DFT results

CsRbK2Au2P2 (Pm) by PBEsol+D3(BJ) => average volume per atom 27.4 Å^3/atom
Pb4CdS3Se2 (I4mm, #107), (110) biaxial strain, ε = +2.25% by PBEsol => theoretical electronic band gap 0.15 eV
triiron silicide (Fe3Si) (Fm-3m, #225), -2.4% [110] uniaxial strain by rMS-RPBEl => net spin moment 1.29 μ_B/atom; vs experiment: unstrained Fe3Si (Fm-3m): saturation moment per atom 1.2 μB (saturation magnetization)
Pb2CdSn2S5 (R-3m, #166) by PBEsol => average volume per atom 23.7 Å^3/atom
Rb2CdZrO4 (I-4, #82) by PBEsol => Debye temperature (elastic) 196.8 K
CsCaLaI6 (P312, #149) by vdW-DF3-opt1 (remark: doubtful: it relaxed to a cell whose proportions differ from the given one's by over 8%) => conduction-band effective mass 3.19 m_e
Na2LiInBr2Cl4 (P1, #1) by PBEsol => conduction-band effective mass 0.70 m_e
SrLaAg2Ga2 (P-3m1, #164), -1.2% [11-20] uniaxial strain by MS-B86bl => average volume per atom 25.4 Å^3/atom
HfSn2Se6 (C2/m) by OFR2 (remark: doubtful: it includes the strain energy of another functional's geometry) => formation energy from the elements -0.71 eV per atom
Mg2Pt (C2/c, #15) by r2SCAN+SOC => near-Fermi-level density of states (DOS, window half-width ≈ 0.2 eV) 0.278 states/eV per atom
MgIr3 (Imm2, #44), (001) biaxial strain, ε = -0.75% by PET-OMat-S (machine-learned potential) => average volume per atom 14.6 Å^3/atom
RbScGeCl6 (P312, #149), under biaxial strain of -2.25% in the (10-10) plane, other dimensions fixed by DSH => theoretical electronic band gap 6.21 eV
Ruddlesden-Popper Ba2ZrO4 (I4/mmm), +4.5% shear strain between [110] and [001] by HSE06+BSE => n at 589 nm including e–h interaction 2.169
Cs2RuBr2Cl4 (I4/mmm, #139) by LDA (remark: doubtful: it includes the strain energy of another functional's geometry) => Cs2RuBr6–Cs2RuCl6 mixing energy (Fm-3m endmembers as reference) 3.781 meV per atom
Sr2CdO2ClBr (I4mm, #107) by r2SCAN (remark: without LO-TO splitting) => highest phonon wavenumber at q = 0 (without LO–TO splitting) 572 cm⁻¹
niobium iron antimonide (NbFeSb) (F-43m, #216), (001) biaxial strain, ε = -1% by r2SCAN => strain energy Es 4.485 meV per atom, direction-averaged in-plane stress σip (positive for tension) -4.004 GPa
delafossite AgAlO2 (R-3m), -1.6% biaxial strain in the (0001) plane by HSE06+BSE => electron–hole binding energy of the lowest direct excitonic state 0.380 eV, optical gap (lowest bright exciton) 3.929 eV, n at 589 nm including e–h interaction 2.486
MgPb2SnS4 (P2/m, #10), -1.2% [100] uniaxial strain by PET-OMat-S (machine-learned potential) => strain energy Es 0.683 meV per atom, uniaxial stress (tension positive) -0.722 GPa
Ga2Si4O11 (P-1, #2) by rVV10 (remark: without LO-TO splitting) => highest phonon wavenumber at q = 0 (without LO–TO splitting) 1050 cm⁻¹
MgPb4Se3S2 (Immm, #71) by r2SCAN => orientationally averaged effective hole mass (harmonic average) 0.193 m_e, max. Γ phonon freq. (computed cell) 217.7 cm⁻¹
ordered Al0.25In0.75P0.5Sb0.5 (Cm, #8) by PBEsol => Hill shear modulus 27.32 GPa, Hill-averaged Young's modulus 70.54 GPa, max. Γ phonon freq. (computed cell) 402.3 cm⁻¹, Al2PSb–In2PSb mixing energy (Cm endmembers as reference) 3.953 meV per atom, νH 0.291, Vickers hardness predicted by an empirical model 4.126 GPa
ordered SiSe1.75S0.25 (P3m1, #156) by r2SCAN+D3(BJ) => orientationally averaged effective hole mass (harmonic average) 0.400 m_e, max. Γ phonon freq. (computed cell) 487.7 cm⁻¹, SiS2–SiSe2 mixing energy (P-3m1 endmembers as reference) 7.333 meV per atom
pyrite-type zinc dioxide, (001) biaxial strain, ε = +3% by LDA+U => theoretical electronic band gap 2.77 eV; vs experiment: ZnO2 (Pa-3): band gap 4.6 eV (nanostructure, optical absorption)
TiSi3C4 (Amm2, #38), (001) biaxial strain, ε = -2% by r2SCAN => minimum optical phonon frequency ω_min at the Γ point (imaginary modes negative) 186.1 cm⁻¹, lattice thermal conductivity (κxx + κyy + κzz)/3 at room temperature 140.1 W/(m K), isotropic average of the lattice thermal conductivity tensor at room temperature in the absence of isotopic disorder 156.5 W/(m K)
InGa2N3 (P3m1, #156), (0001) biaxial strain, ε = +1.2% by ωB97X => theoretical min. direct gap 6.208 eV
RbRhSe2 (R3m, #160) by PET-MAD-S 1.6+D3(BJ) (machine-learned potential) => Hill shear modulus 31.60 GPa, Hill-averaged Young's modulus 80.67 GPa, elastic tensor component C11 109.6 GPa, elastic tensor component C12 43.04 GPa, elastic tensor component C13 37.67 GPa, elastic tensor component C33 88.84 GPa
nitrosyl fluoride (NOF) (P212121, #19), under an applied pressure of 3 GPa by r2SCAN+D3(BJ) (remark: doubtful: the cells may differ in a second way, such as a distortion that only some of them made, so their differences needn't come from the stated change; without LO-TO splitting) => highest phonon wavenumber at q = 0 (without LO–TO splitting) 2167 cm⁻¹
Y4MgZn (P4/mmm) by HSE06 => theoretical electronic band gap 0.00 eV
ordered AlP0.75Sb0.25 (R3m, #160), +2.4% [0001] uniaxial strain by r2SCAN => average volume per atom 22.8 Å^3/atom
Lu2In2S (R-3m, #166), at the lattice parameters of Sc2In2S by PBEsol => near-Fermi-level density of states (DOS, window half-width ≈ 0.2 eV) 0.519 states/eV per atom
Y3LuB4 (Cm, #8) by MACE-MPA-0 (machine-learned potential) => minimum optical phonon frequency ω_min at the Γ point (imaginary modes negative) 80.37 cm⁻¹
Sr2BN2I (R-3m) by r2SCAN => formation energy from the elements -1.55 eV per atom